DFT (LDA) gives WMoS4 [R3m] (+1% biaxial strain in the (0001) plane) a hole mass (harmonic mean over directions) of 0.605 m_e.

DFT (PBEsol) predicts that TiSiC₂ [#156] (remark: doubtful) has a hole mass (harmonic mean over directions) of 0.698 m_e.

PBEsol+D3 predicts that Zn7S5Se2 [I-4m2] (+1.12% shear strain between [001] and [100]) has a hole mass (harmonic mean over directions) of 0.370 m_e.

DFT (LDA) predicts that Cd4Te3S [Cm] (remark: doubtful: the gap is so narrow that the bands may be inverted) has a hole mass (harmonic mean over directions) of 0.126 m_e.

GLLB-SC gives WS₂ [#194] (uniaxially strained by -1.5% along [1-100]) a hole mass (harmonic mean over directions) of 0.666 m_e. In the lab, WS2 (single-layer 2H, P63/mmc) shows a hole mass of 0.45 m_e (monolayer, doped, 85 K, ARPES).

DFT (LDA) gives YSc₂InN₄ [#139] (remark: doubtful) a hole mass (harmonic mean over directions) of 0.466 m_e.

LAK gives Ba₂TiSnO₆ [#123] (remark: doubtful) a hole mass (harmonic mean over directions) of 1.335 m_e.

SCAN gives SnPbBr4 [P2/m] (+5.4% shear strain between [010] and [001]) (remark: doubtful) a hole mass (harmonic mean over directions) of 0.975 m_e.

DFT (PBE) predicts that Ba₃HfTi₂O₉ [#123] (under 3 GPa pressure) (remark: doubtful) has a hole mass (harmonic mean over directions) of 1.171 m_e.

DFT (r2SCAN) gives ordered Al₀.₅In₀.₅N [#115] (using the AlGaN₂ cell parameters) a hole mass (harmonic mean over directions) of 0.496 m_e.

DFT (PBE) predicts that TlGaF₄ [#119] has a hole mass (harmonic mean over directions) of 1.525 m_e, a shear modulus (Hill average) of 5.21 GPa, a Young's modulus (Hill average) of 14.33 GPa, an elastic constant C11 of 33.14 GPa and an elastic constant C12 of 17.54 GPa.

PBE+D3(BJ) gives ordered Sn₀.₂Si₀.₈C [#156] (uniaxially strained by +4.5% along [11-20]) a hole mass (harmonic mean over directions) of 0.606 m_e, an energy relative to the unstrained cell of 26.40 meV/atom and a uniaxial stress, positive in tension of 15.96 GPa.

DFT (PBEsol) predicts that B₃Al₃N₄P₂ [#8] has a hole mass (harmonic mean over directions) of 0.968 m_e.

WC gives BaK₂S₂ [#164] (ε = +1% along [11-20], all other strain components zero) (remark: doubtful) a hole mass (harmonic mean over directions) of 2.490 m_e.

DFT (PBE) gives BaSr₂MgGe₂O₈ [#164] (biaxial ε_∥ = -4.5%, (0001) plane) (remark: doubtful) a hole mass (harmonic mean over directions) of 1.478 m_e and an energy relative to the unstrained cell of 38.96 meV/atom.

DFT (PBEsol) gives Cu₂ScAlO₄ [#164] (remark: doubtful) a hole mass (harmonic mean over directions) of 1.328 m_e, an elastic constant C12 of 79.25 GPa, a Poisson's ratio (Hill average) of 0.342 and a longitudinal speed of sound in a polycrystal of 6.968 km/s.

DFT (LDA) gives ScBi₂AlO₆ [#146] a hole mass (harmonic mean over directions) of 2.616 m_e.

DFT (LDA) gives SnHfO₃ [#221] (under 3 GPa pressure) a hole mass (harmonic mean over directions) of 0.371 m_e.

DFT (PBE) gives CsKTeCl₆ [#216] a hole mass (harmonic mean over directions) of 2.383 m_e.

DFT (PBEsol) gives Mg₂CdO₃ [#71] a hole mass (harmonic mean over directions) of 1.181 m_e.

revPBE+D3(BJ) gives Sb₂S₃ [#12] (uniaxially strained by -3% along [100]) (remark: doubtful: the k-points may have missed a band edge, or a crossing of bands) a hole mass (harmonic mean over directions) of 0.234 m_e.

DFT (PBEsol) predicts that Ca₂ZrPbO₆ [#123] (remark: doubtful) has a hole mass (harmonic mean over directions) of 0.627 m_e.

WC predicts that orthorhombic Ca₂Si (uniaxially strained by -3% along [010]) has a hole mass (harmonic mean over directions) of 0.443 m_e, an energy relative to the unstrained cell of 4.297 meV/atom and a uniaxial stress, positive in tension of -1.711 GPa.

DFT (PBE) predicts that ZrSiC₂ [#8] has a hole mass (harmonic mean over directions) of 1.625 m_e.